First-principles data

Crystal & Space group & System & measured & Method & Remark & Result \\
\hline
Mn$_4$FeC$_2$ & P1 & - & - & PBE & - & energy of formation 0.0 eV per atom \\
Zr$_3$Si$_4$C$_3$Ge$_4$ & R3m & - & - & r2SCAN+rVV10 & - & energy of formation 0.2 eV per atom \\
WMo$_3$ & P2/m & biaxial ε$_∥$ = -1.5%, (001) plane & - & PET-MAD-S 1.6 (machine-learned potential) & - & volume 16 Å³ per atom \\
Cr$_3$SnO$_8$ & C2/m & +2.25% (001) biaxial strain, out-of-plane dimension fixed & - & MACE-MPA-0 (machine-learned potential) & - & energy relative to the unstrained cell 12.87 meV/atom; mean in-plane stress, positive in tension 8.094 GPa \\
BaCo$_4$Cu$_5$Ge$_4$ & I4/mcm & - & - & PBE & - & energy of formation -0.1 eV per atom \\
antiperovskite Fe$_3$ZnN & - & - & - & MACE-MPA-0 (machine-learned potential) & without LO-TO splitting & top optical phonon 474 cm⁻¹ \\
FeSn$_2$ & Fmmm & ε_[001] = +1%, uniaxial & unstrained FeSn2 (I4/mcm): volume 18.92 Å³/atom (295 K, diffraction) & SevenNet-0 (machine-learned potential) & - & volume 19 Å³ per atom \\
Y & R-3m & under 6 GPa pressure & Y (P63/mmc) at ambient pressure: volume 33.79 Å³/atom (diffraction) & PET-MAD-S 1.6 (machine-learned potential) & - & volume 29 Å³ per atom \\
MnNiP2S6 & C2 & -3.6% biaxial strain in the (001) plane & - & rev-vdW-DF2 & - & largest spin moment on one atom 3.975 μB; energy relative to the unstrained cell 26.01 meV/atom; mean in-plane stress, positive in tension -6.301 GPa \\
InGa$_2$P$_2$As & P3m1 & under 6 GPa pressure & - & PBEsol & - & mean electron mass 0.12 electron masses \\
Pb2CGe & R3m & +5.4% shear strain between [0001] and [1-100] & - & SCAN & - & density of states at the Fermi level 0.236 states/eV per atom \\
BAl$_2$AsSb$_2$ & Cm & - & - & PBEsol & doubtful: the gap is so narrow that the bands may be inverted & mean electron mass 0.25 electron masses \\
BiFeO$_2$S & P4mm & ε_[110] = +4.5%, uniaxial & - & PBE & - & net moment 0.0 μB per atom \\
Bi$_2$Sb$_2$SeTe$_5$ & Cm & ε_[010] = +1.5%, uniaxial & - & HSE06@PBE & - & calculated band gap 0.2 eV \\
cubic CsO$_4$Cl & - & ε_[110] = +0.5%, uniaxial & - & HSE06@PBE & - & calculated smallest direct gap 7.213 eV \\
Zn2SnGeO6 & R3 & - & - & rigid-ion Morse (force field) & - & elastic constant C44 47.56 GPa; Poisson's ratio (Hill average) 0.310; longitudinal speed of sound in a polycrystal 6.273 km/s; transverse speed of sound in a polycrystal 3.294 km/s; elastic Debye temperature 501.7 K \\